[r²SCAN] delafossite CuGaO2: mean electron effective mass = 0.49 m_e
[PBEsol] monoclinic Cu2GeSe3 (Cc): formation energy = -0.2 eV/atom; vs lab value: formation enthalpy = -173.9 kJ/mol (powder, 298 K, EMF with a solid Cu+ electrolyte)
[r²SCAN] CsCl-type PtAl: formation energy = -1.0 eV/atom; vs lab value: PtAl (P213): formation enthalpy = -47.95 kcal/mol, or -1.04 eV/atom (298 K)
[MACE-MPA-0 (machine-learned potential)] cubic Ni-Li compound Ni3Li (Pm-3m): formation energy = 0.0 eV/atom
[PBEsol] rhombohedral Ba-Ir-Pt compound Ba2Ir3Pt (R-3m): density of states within about 0.4 eV of the Fermi level = 0.844 states/eV per atom
[HSE12] hexagonal Hf3Zr3FeSe2 (hafnium zirconium iron selenide) (P-62m), 1/1 superlattice: volume = 19 Å³/atom
[HSEsol] monoclinic HfFeIr2Co2AlGa (Pm), 2/2 superlattice: net magnetic moment = 0.8 μB/atom
[PBEsol] trigonal YCu3AsP (P3m1), 1/1 superlattice: formation energy = -0.6 eV/atom
[PBEsol] rhombohedral ZnCdSe2 (zinc cadmium selenide) (R3m), 1/1 superlattice: density = 5.523 g/cm³, mean distance to the nearest neighbour = 2.491 Å, lattice constant a = 4.135 Å, lattice constant c = 20.46 Å, mean distance from Zn to its 4 nearest neighbours = 2.481 Å, mean distance from Cd to its 4 nearest neighbours = 2.605 Å
[r²SCAN] tetragonal ZnSe (zinc selenide) (P4_2/mnm): formation energy = -0.8 eV/atom; vs lab value: ZnSe (F-43m): formation enthalpy = -38 kcal/mol (298 K)
[optPBE-vdW] hexagonal BaSi2 (barium silicide) (P6/mmm): density of states within about 0.4 eV of the Fermi level = 0.567 states/eV per atom
[HSE06] orthorhombic Ti-W-Mo-Co compound TiWMoCo (Imm2): density of states within about 0.4 eV of the Fermi level = 0.565 states/eV per atom, spin polarisation near the Fermi level = 20.36 %, largest spin moment on one atom = 1.937 μB